Q: What does DFT-r2SCAN give for hexagonal Ti$_{5}$CN$_{4}$ (P$\bar{6}$m2, no. 187)?
A: The ρ$_{calc}$ is 5.124 g cm⁻³, the average nearest-neighbour interatomic distance is 2.147 Å, the lattice parameter a is 2.915 Å, the unit-cell edge length c is 13.54 Å and the average distance from the Ti site to its 6 nearest neighbors is 2.160 Å.

Task: estimate the DFT-r2SCAN result for tetragonal In$_{2}$S$_{2}$Te (I4$_{1}$md, no. 109) (remark: doubtful: two programs disagree under PBEsol).
Answer: ρ$_{calc}$ 4.348 g cm⁻³

Q: What does DFT-r2SCAN give for orthorhombic ZrZnAlIn (Pmmm, no. 47)?
A: The ρ$_{calc}$ is 6.753 g cm⁻³, the average nearest-neighbour interatomic distance is 2.935 Å, the mean interatomic distance between aluminum and its 12 nearest neighbouring atoms is 2.961 Å and the mean interatomic distance between indium and its 12 nearest neighbouring atoms is 2.961 Å.

Q: What does DFT-r2SCAN give for rhombohedral Sr$_{2}$NiCu (R3m, no. 160)?
A: The ρ$_{calc}$ is 4.125 g cm⁻³, the average nearest-neighbour interatomic distance is 2.773 Å, the lattice parameter a is 4.190 Å, the unit-cell edge length c is 23.63 Å and the average distance from the Ni site to its 3 nearest neighbors is 2.419 Å.

Task: estimate the DFT-r2SCAN result for monoclinic ordered Sn$_{0.5}$Ge$_{2.5}$N$_{4}$ (Pm, no. 6).
Answer: ρ$_{calc}$ 5.418 g cm⁻³, average nearest-neighbour interatomic distance 1.847 Å, lattice parameter a 8.116 Å, lattice constant b 3.136 Å, unit-cell edge length c 8.201 Å and conventional-cell β 119.3 degrees

Q: What does DFT-r2SCAN give for tetragonal WAl$_{2}$Cu (P4/mmm, no. 123)?
A: The ρ$_{calc}$ is 8.860 g cm⁻³, the average nearest-neighbour interatomic distance is 2.635 Å, the lattice parameter a is 2.724 Å, the unit-cell edge length c is 7.610 Å and the average distance from the Al site to its 12 nearest neighbors is 2.714 Å.

Task: estimate the DFT-r2SCAN result for monoclinic NaLi$_{2}$Nb$_{3}$O$_{6}$ (Cm, no. 8).
Answer: ρ$_{calc}$ 5.604 g cm⁻³, average nearest-neighbour interatomic distance 2.126 Å, lattice parameter a 5.057 Å, lattice constant b 8.758 Å, unit-cell edge length c 5.759 Å and conventional-cell β 107.0 degrees

Task: estimate the DFT-r2SCAN result for ZrWTi2 (Fm-3m).
Answer: ρ$_{calc}$ 8.741 g cm⁻³, average nearest-neighbour interatomic distance 2.839 Å, lattice parameter a 6.556 Å and average distance from the Ti site to its 8 nearest neighbors 2.839 Å

Task: estimate the DFT-r2SCAN result for monoclinic Ta$_{4}$CO (C2/m, no. 12).
Answer: ρ$_{calc}$ 15.25 g cm⁻³, average nearest-neighbour interatomic distance 2.177 Å, lattice parameter a 11.19 Å, lattice constant b 3.085 Å, unit-cell edge length c 5.329 Å and conventional-cell β 117.2 degrees

Task: estimate the DFT-r2SCAN result for trigonal Y$_{3}$PdAg$_{2}$ (P$\bar{3}$m1, no. 164).
Answer: ρ$_{calc}$ 7.099 g cm⁻³, average nearest-neighbour interatomic distance 3.075 Å, lattice parameter a 5.061 Å, unit-cell edge length c 6.210 Å and average distance from the Ag site to its 14 nearest neighbors 3.303 Å

Q: What does DFT-r2SCAN give for tetragonal Ru$_{2}$AuGa$_{4}$ (I4/mmm, no. 139)?
A: The ρ$_{calc}$ is 10.23 g cm⁻³, the average nearest-neighbour interatomic distance is 2.615 Å, the lattice parameter a is 6.058 Å, the unit-cell edge length c is 6.000 Å and the average distance from the Au site to its 8 nearest neighbors is 2.615 Å.

Q: What does DFT-HSE06 give for tetragonal Rb$_{2}$SCl$_{4}$IBr (I4mm, no. 107)?
A: The ρ$_{calc}$ is 3.194 g cm⁻³, the average nearest-neighbour interatomic distance is 2.677 Å, the lattice parameter a is 7.510 Å, the unit-cell edge length c is 10.17 Å and the average distance from the Rb site to its 12 nearest neighbors is 3.714 Å.

Task: estimate the DFT-r2SCAN result for cubic TiTaMnNi (F$\bar{4}$3m, no. 216) (-0.5% (001) biaxial strain).
Answer: ρ$_{calc}$ 10.43 g cm⁻³, average nearest-neighbour interatomic distance 2.606 Å, shortest Ti–X distance (X in the first shell) 2.606 Å, distance from titanium to the furthest atom in its first coordination sphere 2.606 Å and (001) out-of-plane strain 0.605 %

Task: estimate the DFT-r2SCAN result for CrNiP (P-62m).
Answer: ρ$_{calc}$ 6.564 g cm⁻³, average nearest-neighbour interatomic distance 2.308 Å, lattice parameter a 5.953 Å, unit-cell edge length c 3.503 Å and mean interatomic distance between chromium and its 11 nearest neighbouring atoms 2.618 Å

Measurements on Mn3PtN (Pm-3m) find a = 3.969 Å (295 K).
Task: estimate the DFT-r2SCAN result for antiperovskite Mn$_{3}$PtN (remark: not the ground state).
Answer: ρ$_{calc}$ 9.876 g cm⁻³, average nearest-neighbour interatomic distance 2.153 Å, lattice parameter a 3.976 Å and average distance from the Mn site to its 2 nearest neighbors 1.988 Å

Q: What does DFT-r2SCAN give for monoclinic YCuIn (C2/m, no. 12)?
A: The ρ$_{calc}$ is 6.926 g cm⁻³, the average nearest-neighbour interatomic distance is 2.731 Å, the lattice parameter a is 10.48 Å, the lattice constant b is 4.375 Å, the unit-cell edge length c is 7.216 Å and the conventional-cell β is 129.2 degrees.

Q: What does DFT-r2SCAN give for cubic Cs$_{2}$NaIrCl$_{6}$ (Fm$\bar{3}$m, no. 225) (+1.6% [110] uniaxial strain)?
A: The ρ$_{calc}$ is 4.168 g cm⁻³, the average nearest-neighbour interatomic distance is 2.663 Å, the shortest Cs–X distance (X in the first shell) is 3.636 Å, the distance from cesium to the furthest atom in its first coordination sphere is 3.710 Å and the avg. transverse strain ε$_{T}$ is -0.407 %.

Q: What does DFT-r2SCAN give for monoclinic Na$_{4}$AuBr$_{2}$Cl (P2/m, no. 10)?
A: The ρ$_{calc}$ is 3.954 g cm⁻³, the average nearest-neighbour interatomic distance is 2.913 Å, the lattice parameter a is 7.193 Å, the lattice constant b is 4.128 Å, the unit-cell edge length c is 7.258 Å and the conventional-cell β is 109.3 degrees.

Q: What does DFT-r2SCAN give for tetragonal PtPd$_{2}$Ga (P4/mmm, no. 123)?
A: The ρ$_{calc}$ is 13.45 g cm⁻³, the average nearest-neighbour interatomic distance is 2.740 Å, the lattice parameter a is 3.876 Å, the unit-cell edge length c is 3.926 Å and the average distance from the Ga site to its 12 nearest neighbors is 2.752 Å.

Task: estimate the DFT-r2SCAN result for rhombohedral ordered In$_{0.8}$Al$_{0.2}$P$_{0.8}$Sb$_{0.2}$ (R3m, no. 160).
Answer: ρ$_{calc}$ 4.598 g cm⁻³, average nearest-neighbour interatomic distance 2.527 Å, lattice parameter a 4.217 Å, unit-cell edge length c 51.49 Å and average distance from the P site to its 4 nearest neighbors 2.558 Å

Q: What does DFT-r2SCAN give for tetragonal PdInAgCu (P4mm, no. 99)?
A: The ρ$_{calc}$ is 9.983 g cm⁻³, the average nearest-neighbour interatomic distance is 2.684 Å, the lattice parameter a is 3.363 Å, the unit-cell edge length c is 5.774 Å and the average distance from the In site to its 12 nearest neighbors is 2.929 Å.

Task: estimate the DFT-r2SCAN result for triclinic BaCl$_{4}$ (P$\bar{1}$, no. 2).
Answer: ρ$_{calc}$ 3.164 g cm⁻³, average nearest-neighbour interatomic distance 2.595 Å, lattice parameter a 4.999 Å, lattice constant b 7.693 Å, unit-cell edge length c 8.120 Å and average distance from the Ba site to its 7 nearest neighbors 3.176 Å

Task: estimate the DFT-r2SCAN result for tetragonal ordered Cd$_{0.75}$Hg$_{0.25}$TlCl (I$\bar{4}$2m, no. 121).
Answer: ρ$_{calc}$ 6.974 g cm⁻³, average nearest-neighbour interatomic distance 3.030 Å, lattice parameter a 6.166 Å, unit-cell edge length c 18.75 Å, mean interatomic distance between mercury and its 4 nearest neighbouring atoms 3.083 Å and mean interatomic distance between cadmium and its 4 nearest neighbouring atoms 3.083 Å

Task: estimate the DFT-r2SCAN result for tetragonal RbIn$_{4}$ (I4/mmm, no. 139).
Answer: ρ$_{calc}$ 5.840 g cm⁻³, average nearest-neighbour interatomic distance 3.124 Å, lattice parameter a 4.928 Å, unit-cell edge length c 12.76 Å and average distance from the Rb site to its 16 nearest neighbors 3.903 Å